Co1 Fe2 Pd1 (P4/mmm, tetragonal), ε_[100] = -0.8%, uniaxial by RPBE => calculated band gap 0.0 eV
Al7 As5 P2 (R3m, rhombohedral), biaxially strained by +0.5% in the (0001) plane by LDA => calculated band gap 1.5 eV
BaSrTi2O6 (Fm-3m), -1.5% biaxial strain in the (001) plane by GGA-PBE => calculated band gap 1.8 eV [lab value: Ba0.5Sr0.5TiO3 (alloy, Pm-3m): optical gap = 3.96 eV (film)]
Ba1 I3 Rb1 (Pnma, orthorhombic), constrained to the RbPbI3 lattice by B3LYP => calculated band gap 4.7 eV
In1 N3 Sc1 Y1 (C2/m, monoclinic), C2/m ordering, 71% unlike pairs by HSE => calculated band gap 2.2 eV
Ge1 O7 Sc2 Si1 (Cm, monoclinic) by HSE => calculated band gap 6.5 eV
As1 Ba3 Bi1 (P63/mmc, hexagonal) by r²SCAN (remark: doubtful: the gap is so narrow that the bands may be crossed or inverted) => calculated band gap 0.1 eV
TiCo (R-3m) by WC => calculated band gap 0.0 eV [lab value: TiCo (Pm-3m): band gap = 0 eV (a metal, no gap)]
ordered Ba3Sn0.5Si0.5O5 (I-42m, tetragonal) by PBE+D3(BJ) => calculated band gap 1.9 eV
ordered Ba0.5Sr0.5HfO3 (P4/mmm, tetragonal), +1.6% (110) biaxial strain, out-of-plane dimension fixed by GGA-PBE => calculated band gap 3.5 eV
ordered GeS0.25Se0.75 (Pm, monoclinic), constrained to the Sn4SSe3 lattice by rSCAN => calculated band gap 1.3 eV [lab value: GeS0.25Se0.75 (alloy, Pnma): band gap = 1.27 eV (nanostructure, diffuse reflectance)]
Co1 Cu1 Pt1 (P3m1, trigonal), biaxially strained by +1.6% in the (0001) plane by GGA-PBEsol => calculated band gap 0.0 eV
W2SeTe3 (P3m1), at 2 GPa by PBE+D3(BJ) => calculated band gap 0.5 eV
2H-WSe2, biaxially strained by +0.8% in the (0001) plane by GW (G0W0 from PBE) => calculated band gap 1.1 eV [lab value: unstrained WSe2 (2H, P63/mmc): band gap = 1.2 eV]
C3 Si2 (I-4m2, tetragonal), ε_[001] = -2.4%, uniaxial by HSE => calculated band gap 2.2 eV
galena (PbS) (Fm-3m) by GW (G0W0 from LDA) => calculated band gap 0.7 eV [lab value: band gap = 0.42 eV (NaCl type)]
cubic RbPbBr3 (Pm-3m), on the lattice of CsPbBr3 by BLYP => calculated band gap 1.8 eV
C2 Si1 Ti1 (P3m1, trigonal), ε_[0001] = -2%, uniaxial by r²SCAN => calculated band gap 1.5 eV
Ag2 Bi1 (P6/mmm, hexagonal) by r²SCAN => calculated band gap 0.0 eV
ordered Sc0.6Ga0.4N (I4/mmm, tetragonal) by LDA => calculated band gap 0.4 eV
ordered Sn0.25Ge0.5Si0.25O2 (Pmmm, orthorhombic) by r2SCAN+rVV10 => calculated band gap 2.5 eV
Mo1 O5 Zr1 (I4mm, tetragonal) by GGA-PBEsol => calculated band gap 0.8 eV
Ge1 Sb2 Te7 Y2 (P3m1, trigonal), +3% (0001) biaxial strain, out-of-plane dimension fixed by HSE06@PBE => calculated band gap 0.8 eV
O5 Sn1 W1 (Pmc21, orthorhombic) by HSE => calculated band gap 3.7 eV
O2 Sn1 Zn1 (P4mm, tetragonal), at p = 1.5 GPa by HSEsol => calculated band gap 1.9 eV
Ba1 O6 Pb1 Sn2 (P4/mmm, tetragonal) by HSE06@PBE => calculated band gap 2.9 eV
Mo1 Si6 W2 (C222, orthorhombic) by SCAN (remark: doubtful: the gap is so narrow that the bands may be crossed or inverted) => calculated band gap 0.1 eV
Bi2Te3, sheet, +1% uniaxial strain along a shortest lattice vector by HSE06@PBE => calculated band gap 1.4 eV
InGa3Al2N6 (Cm), +1.5% biaxial strain in the (001) plane by HSE06@PBE => calculated band gap 2.7 eV
AsGa2AlN4 (Pm) by HSEsol (remark: doubtful: the step to a band edge, which was taken from another method's bands, may not hold here) => calculated band gap 0.6 eV
As1 B1 In2 P2 (Imm2, orthorhombic) by WC => calculated band gap 0.3 eV
YGaAlN3 (P21), +0.8% uniaxial strain along [010] by GGA-PBE => calculated band gap 2.5 eV